r2SCAN gives Mg3Al2As4 (P-42m) an energy of formation of -0.55 eV/atom.
G0W0@r2SCAN predicts that calcite-type GaBO$_{3}$ (start: r²SCAN) has a least direct gap by G0W0 from r2SCAN of 7.27 eV and an excess of the least direct gap over the band gap by G0W0 from r2SCAN of 0.00 eV.
r2SCAN+rVV10 predicts that InCuSe$_{2}$ (#83) has a volume of 28.1 Å³/atom. In the lab, InCuSe2 (I-42d) shows a volume of 24.29 Å³/atom (diffraction).
r2SCAN predicts that Tc$_{2}$Mo$_{2}$C$_{3}$ (#12) has an energy of formation of 0.15 eV/atom.
RPBE gives CuLa$_{4}$Sb$_{4}$ (#215) (compare: mixture) a band gap in RPBE of 0.00 eV.
r2SCAN+rVV10 predicts that HfRaS$_{3}$ (#140) has an energy of the cheapest swap of two unlike atoms of 5.67 eV.
r2SCAN gives the (10-11) surface of MgTi6Ru7 (R-3) a work function of 3.81 eV.
r2SCAN gives TiSi$_{5}$N$_{8}$ (#174) a calculated least direct gap of 2.08 eV.
B3LYP predicts that Ca27SiC26Se9 (P3m1) has an energy of formation of -0.78 eV/atom.
r2SCAN+rVV10, without spin-orbit coupling, at 300 K gives Ga$_{2}$S$_{3}$ (#82) a density-of-states mass of the electrons of 0.30 mₑ and a density-of-states mass of the holes of 14.72 mₑ.
r2SCAN gives K$_{8}$Zn$_{4}$Ge$_{4}$O$_{17}$ (#4) a density of 3.77 g/cm³, an energy above competing phases of 28 meV/atom and a cohesive energy of 4.12 eV/atom.
G0W0 with the Bethe-Salpeter equation (from r2SCAN) gives smithsonite (ZnCO3) (R-3c) an energy of the lowest direct exciton by G0W0 and the Bethe-Salpeter equation of 6.13 eV and a calculated binding energy of the exciton that the optical gap counts of 1.76 eV.